Calculated properties

| crystal | symmetry | case | observed | functional | remark | theoretical smallest direct gap [eV] |
|---|---|---|---|---|---|---|
| ordered Mg₀.₄Zn₀.₆O | #44 | -4.5% biaxial strain in the (001) plane, other dimensions held | Mg0.4Zn0.6O (alloy, wurtzite, P63mc): optical gap 4.35 eV (film, 298 K, direct-gap plot, excitonic edge, barrier layer, optical transmittance) | r²SCAN | - | 2.306 |
| C₁₈H₁₂N₂Te₂ | #5 | - | - | GLLB-SC | - | 3.482 |
| ordered Pb₂SnS₁.₅Se₁.₅ | #8 | -1.5% biaxial strain in the (100) plane | - | optB88-vdW | - | 0.373 |
| ordered Mg₀.₅Cd₀.₅Te | #38 | +3% uniaxial strain along [010] | - | PBEsol | - | 1.346 |
| C₂N₄O₄Te₃ | #15 | +2.4% uniaxial strain along [010] | - | rVV10 | - | 0.497 |
| LiCN | #59 | - | - | DD-r2SCANH | - | 8.696 |
| monoclinic Cu2SiS3 | Cc | - | band gap 2.56 eV (powder) | r2SCANh | - | 2.426 |
| ordered Sr₀.₈Ca₀.₂Te | #166 | on the lattice of Ba4CaTe5 | - | HSE06 | - | 3.044 |
| LiAgSr₂Te₂F₂ | #115 | - | - | r²SCAN | - | 2.473 |
| 1T-ZrSe2 | P-3m1 | at 0.5 GPa | ZrSe2 (P-3m1) at ambient pressure: smallest direct gap 1.61 eV | HISS | - | 2.108 |
| TiS₃ | #63 | - | TiS3 (P21/m): optical gap 1.0 eV (rounded literature value) | LDA | doubtful: the gap is so narrow that the bands may be crossed or inverted | 0.056 |
| CH3GeNO | Pnma | at 4 GPa | - | LDA | - | 4.819 |
| InSeCl₇ | #1 | - | - | HSE06+D3(BJ) | - | 4.104 |
| ZnSiSbAs | I212121 | - | - | HSE06 | - | 1.048 |
| CdB₂O₄ | #87 | -2.4% uniaxial strain along [001] | - | evGW@r2SCAN | - | 6.626 |
| CH₄N₂Se | #18 | - | - | HSE06+D3(BJ) | - | 4.106 |